{"formula": "RaWO4", "sg": "I41/a", "xc": "GGA-PBE", "heat of formation [eV/atom]": -2.63}
{"formula": "LaHg2", "sg": "P6/mmm", "xc": "r2SCAN meta-GGA", "mass density [g/cc]": 11.27, "density of states at the Fermi level [per eV per atom]": 0.69}
{"formula": "Nb3Sb", "sg": "Pm-3n", "xc": "GGA-PBE", "shear modulus of elasticity [GPa]": 82, "elastic modulus (E) [GPa]": 212}
{"formula": "half-Heusler LiBeAs", "xc": "HSE06 hybrid DFT", "heat of formation [eV/atom]": -0.51}
{"formula": "Fr2Zn3S4", "sg": "Ibam", "xc": "HSE06 hybrid DFT", "net magnetic moment μ [μ_B/atom]": 0.00}
{"formula": "ZrOSe", "sg": "P3m1", "xc": "r2SCAN+D4", "mass density [g/cc]": 5.67, "energy above the convex hull of competing phases [meV/atom]": 225}
{"formula": "YReB4", "sg": "Pbam", "xc": "r2SCAN meta-GGA", "net magnetic moment μ [μ_B/atom]": 0.00}
{"formula": "HgMo6Se6S2", "sg": "R-3", "xc": "r2SCAN meta-GGA", "net magnetic moment μ [μ_B/atom]": 0.12}
{"formula": "ThNbSCl7", "sg": "P-1", "xc": "HSE06 hybrid DFT", "calculated band gap [eV]": 2.71}
{"formula": "Ga3Al2As3Te3", "sg": "P31m", "xc": "r2SCAN meta-GGA", "net magnetic moment μ [μ_B/atom]": 0.00}
{"formula": "Zr5AsP", "sg": "Cc", "xc": "r2SCAN meta-GGA", "net magnetic moment μ [μ_B/atom]": 0.00}
{"formula": "Lu2HfO5", "sg": "C2/c", "xc": "GGA-PBE", "mass density [g/cc]": 9.09, "energy above the convex hull of competing phases [meV/atom]": 41, "cohesive energy of the solid [eV/atom]": 7.26}
{"formula": "NiRhSe2", "sg": "P-3m1", "xc": "r2SCAN meta-GGA", "bulk modulus K [GPa]": 118}
{"formula": "K2AsO2(N3)", "sg": "Ama2", "xc": "r2SCAN+rVV10", "mass density [g/cc]": 2.79, "energy above the convex hull of competing phases [meV/atom]": 182, "cohesive energy of the solid [eV/atom]": 4.00}
{"formula": "NbNi3Zn2Sb3", "sg": "Imm2", "xc": "GGA-PBE", "net magnetic moment μ [μ_B/atom]": 0.00}
{"formula": "Mg3B4O9", "sg": "C2/c", "case": "compare: mixture", "xc": "GGA-PBEsol", "PBEsol equilibrium volume [Å³/atom]": 9.78, "E_f (PBEsol) [eV/atom]": -2.599}
{"formula": "vacancy-ordered double perovskite Rb2PdCl6", "sg": "Fm-3m", "xc": "GGA-PBE", "volume per atom [Å³/atom]": 29.5, "observed": "volume 27.69 Å³/atom (diffraction)"}
{"formula": "RbSc(SO4)2", "sg": "R-3", "xc": "an optimally tuned hybrid (PBE-based, with a spin-orbit correction)", "calculated lowest direct band gap minus fundamental band gap from the optimally tuned hybrid [eV]": 0.10}
{"formula": "EuCoAl3Si", "sg": "Cmcm", "xc": "r2SCAN meta-GGA", "shear modulus of elasticity [GPa]": 63, "elastic modulus (E) [GPa]": 153}
{"formula": "Rb2CrSe2", "sg": "Ibam", "xc": "r2SCAN meta-GGA", "mass density [g/cc]": 3.81, "energy above the convex hull of competing phases [meV/atom]": 18, "cohesive energy of the solid [eV/atom]": 3.08}
{"formula": "rock-salt RbH", "sg": "Fm-3m", "xc": "GGA-PBE", "mass density [g/cc]": 2.59, "energy above the convex hull of competing phases [meV/atom]": -160, "cohesive energy of the solid [eV/atom]": 1.68, "observed": "density 2.6 g/cm³ (cubic, 298 K), cohesive energy 1.82 eV per atom"}
{"formula": "Zn2GeS4", "sg": "I-42m", "xc": "r2SCAN meta-GGA", "net magnetic moment μ [μ_B/atom]": 0.00}
{"formula": "Ti2N", "sg": "P-3m1", "xc": "r2SCAN meta-GGA", "highest magnetic moment on any atom [μ_B]": 0.11, "magnetization [T]": 0.14, "magnitude of the spin polarisation of the Fermi-level density of states [%]": 31, "lowest energy among non-FM spin configurations, referenced to FM [meV per magnetic atom]": 3.2}
{"formula": "Ta4VGeC4", "sg": "P3m1", "case": "spin-restricted", "xc": "r2SCAN meta-GGA", "heat of formation [eV/atom]": -0.61}
{"formula": "ordered GeTe0.5S0.5", "sg": "Cm", "xc": "GGA-PBE", "volume per atom [Å³/atom]": 24.8}
{"formula": "FeSeI", "sg": "P21/c", "xc": "r2SCAN+rVV10", "net magnetic moment μ [μ_B/atom]": 0.00}
{"formula": "Li3Pd", "sg": "Fm-3m", "case": "compare: elements", "xc": "DFT-LDA", "V0 (LDA) [Å³/atom]": 13.38, "E_form calculated within the LDA [eV/atom]": -0.286, "observed": "volume 14.80 Å³/atom (diffraction)"}
{"formula": "Tl4SI2", "sg": "C2/m", "xc": "rev-vdW-DF2", "mass density [g/cc]": 7.29}
{"formula": "Rh4CuAl3", "sg": "P4/mmm", "xc": "r2SCAN meta-GGA", "volume per atom [Å³/atom]": 13.1}
{"formula": "Mn3O2F4", "sg": "P41212", "xc": "r2SCAN+U", "highest magnetic moment on any atom [μ_B]": 3.87, "magnetization [T]": 1.46, "magnitude of the spin polarisation of the Fermi-level density of states [%]": 100, "lowest energy among non-FM spin configurations, referenced to FM [meV per magnetic atom]": 44}
{"formula": "Ba(OH)2·H2O", "sg": "Cm", "xc": "r2SCAN meta-GGA", "heat of formation [eV/atom]": -1.59, "observed": "Ba(OH)2(H2O) (phase not stated): formation enthalpy -299 kcal/mol (298 K)"}
{"formula": "YSc(BO3)2", "sg": "R-3", "xc": "r2SCAN meta-GGA", "mass density [g/cc]": 3.83, "energy above the convex hull of competing phases [meV/atom]": 11, "cohesive energy of the solid [eV/atom]": 7.07}